Simulation summary

[PET-OMAD-S (machine-learned potential)] K4Ag2AsP [Amm2]: atomic volume = 28.1 Å^3/atom
[PET-OMat-S (machine-learned potential)] FeB-type HfSi [Pnma]: atomic volume = 17.2 Å^3/atom [experiment: volume = 16.97 Å³/atom (diffraction)]
[SevenNet-l3i5 (machine-learned potential)] TaNbC2 (tantalum niobium carbide) [P-6m2]: atomic volume = 13.3 Å^3/atom
[MACE-MPA-0 (machine-learned potential)] ZrVC2 (zirconium vanadium carbide) [R-3m]: atomic volume = 11.0 Å^3/atom
[DFT-LDA] B1 lead selenide: atomic volume = 27.5 Å^3/atom [experiment: volume = 28.67 Å³/atom (298 K, diffraction)]
[DFT-LDA] low quartz (silica): atomic volume = 12.3 Å^3/atom [experiment: volume = 12.58 Å³/atom (diffraction)]
[r²SCAN] ZnCd3Se2STe [Pm]: atomic volume = 27.7 Å^3/atom
[PET-OMat-S (machine-learned potential)] LiCa4GaAs4 (lithium calcium gallium arsenide) [Cm]: atomic volume = 24.6 Å^3/atom
[r²SCAN] InGaAlAs3 (indium gallium aluminum arsenide) [P3m1]: atomic volume = 24.6 Å^3/atom
[DFT-LDA] AlN (aluminum nitride) [F-43m]: atomic volume = 10.2 Å^3/atom [experiment: AlN (P63mc): volume = 10.43 Å³/atom (diffraction)]
[rev-vdW-DF2] WMoSeTe3 [Pmm2]: atomic volume = 24.2 Å^3/atom
[PET-OMat-S (machine-learned potential)] LiBO2 [P21/c]: atomic volume = 9.8 Å^3/atom [experiment: volume = 9.26 Å³/atom (diffraction)]
[MACE-MPA-0 (machine-learned potential)] InBi (indium bismuthide) [Immm]: atomic volume = 30.6 Å^3/atom [experiment: InBi (P4/nmm): volume = 29.88 Å³/atom (diffraction)]
[MACE-MPA-0 (machine-learned potential)] PtCu5 [C2/m]: atomic volume = 12.7 Å^3/atom
[PET-OMat-S+D3(BJ) (machine-learned potential)] Cs2Ag4Cl4IBr [Pm]: atomic volume = 30.8 Å^3/atom
[PBE+D3(BJ)] MgLu2S4 thiospinel: atomic volume = 23.1 Å^3/atom [experiment: volume = 23.44 Å³/atom (diffraction)]
[PET-OMat-S (machine-learned potential)] In4AlAs5 (indium aluminum arsenide) [Cm]: atomic volume = 28.4 Å^3/atom
[SevenNet-l3i5 (machine-learned potential)] Ge2SnSi3N8 [C2]: atomic volume = 11.3 Å^3/atom
[SevenNet-l3i5 (machine-learned potential)] Sr3ZrNb2O9 (strontium zirconium niobium oxide) [P-3m1]: atomic volume = 14.0 Å^3/atom
[GGA-PBEsol] Na2MgCl4 (sodium magnesium chloride) [Pbam]: atomic volume = 21.9 Å^3/atom
[PET-OMat-S (machine-learned potential)] Sn2Si4C3Ge3 [Cm]: atomic volume = 17.3 Å^3/atom
[DFT-LDA] AlGa3P2As2 [Pm]: atomic volume = 21.0 Å^3/atom
[WC] Li (lithium) [Cmcm]: atomic volume = 20.3 Å^3/atom [experiment: Li (Im-3m): volume = 21.61 Å³/atom (293 K, diffraction)]
[GGA-PBE] Fe4NiPd3B8 (iron nickel palladium boride) [Cm]: atomic volume = 8.8 Å^3/atom
[r²SCAN] Mg3ZnS4 (magnesium zinc sulfide) [P-1]: atomic volume = 17.2 Å^3/atom
[GGA-PBE] SiC3 [P-4m2]: atomic volume = 8.1 Å^3/atom
[DFT-LDA] HfTi2N3 (hafnium titanium nitride) [C2/c]: atomic volume = 9.9 Å^3/atom
[GGA-PBE] MoW2Si3Ge3 [C2]: atomic volume = 14.5 Å^3/atom
[PET-OMat-S (machine-learned potential)] rock salt tin selenide [Fm-3m]: atomic volume = 27.8 Å^3/atom [experiment: volume = 27.27 Å³/atom (diffraction)]
[GGA-PBEsol] KTl2Bi3S6 (potassium thallium bismuth sulfide) [C2/m] (remark: doubtful: it relaxed to a cell whose proportions differ from the given one's by over 8%): atomic volume = 26.3 Å^3/atom
[GGA-PBEsol] Nb4C3 [R-3m]: atomic volume = 12.2 Å^3/atom
[GGA-PBEsol] Na3CuI4 (sodium copper iodide) [P-43m]: atomic volume = 38.6 Å^3/atom